Calculated properties

DFT-r2SCAN gives ilmenite-type zinc metatitanate (10-11) (film thickness 16.7 Å) an ionisation energy of 6.95 eV. DFT-PBEsol predicts that Co substituting for Sn in rock-salt SnSe (Fm-3m) (3.7% Co) has a length of lattice vector a of 5.901 Å, an average distance from the dopant site to its 6 nearest neighbors of 2.634 Å and an atomic volume change ΔΩ/Ω0 of -2.226 %. DFT-PBEsol predicts that NbVO5 (P4/nmm) has a calculated smallest direct gap of 1.690 eV. DFT-PBEsol predicts that the point defect Pd_Ag in trigonal CoAg (P-3m1, #164) (1/18 substitution) has a length of lattice vector a of 2.687 Å, a cell parameter along the c axis of 8.727 Å, an average distance from the dopant site to its 12 nearest neighbors of 2.742 Å and an atomic volume change ΔΩ/Ω0 of -0.487 %. In the lab, LuTaO4 (P2/c) shows a = 5.237, b = 5.424, c = 5.058 Å (M'-type fergusonite, P2/a, ceramic, P2/a setting, powder XRD, on the paper's own axes). DFT-r2SCAN gives M'-lutetium orthotantalate (P2/c, #13) a length of lattice vector a of 5.069 Å, a lattice parameter b of 5.422 Å and a cell parameter along the c axis of 5.252 Å. DFT-r2SCAN predicts that the point defect Se_i[0] in hexagonal Zr5Sb3Se (P63/mcm, #193) (relative to the pure elements, supercell of 36 atoms) has an energy of formation of 2.93 eV. r2SCAN0 predicts that monoclinic In4TeS3 (Pm, #6) has a calculated widest gap in the density of states around EF of 2.810 eV and a calculated gap between the highest occupied and lowest unoccupied levels of 2.810 eV. DFT-HSE06 predicts that Co3NiS8 (C2/m) has a density of states N(E) averaged over approximately EF ± 0.4 eV of 0.350 states/eV per atom. DFT-PBEsol gives trigonal RbTlS (11-20) (P3m1, #156) (film thickness 8.6 Å) an ionisation energy of 3.51 eV. DFT (LDA) predicts that the point defect Ge_Ta in wolframite-type indium orthotantalate (1/4 substitution) has a net magnetic moment of the simulation cell (spin only) of 0.999 μ_B and a maximum local spin moment of 0.248 μ_B. DFT-HSE06 predicts that hexagonal Ti6ZnAs2 (10-10) (P-62m, #189) (film thickness 11.9 Å) has a calculated band gap of 0.00 eV. v2-sregTM gives Te substituting for In in wolframite-type InVO4 (P2/c) (1 in 4) a calculated widest gap in the density of states around EF of 1.172 eV and a calculated gap between the highest occupied and lowest unoccupied levels of 0.354 eV.